Q: What does HSE give for ordered W0.5Mo0.5S2 (space group P-3m1, no. 164)?
A: The calculated band-gap energy is 1.32 eV.
Experimentally, W0.5Mo0.5S2 (alloy, P63/mmc) has a band gap of 1.4 eV (photoluminescence at ambient conditions).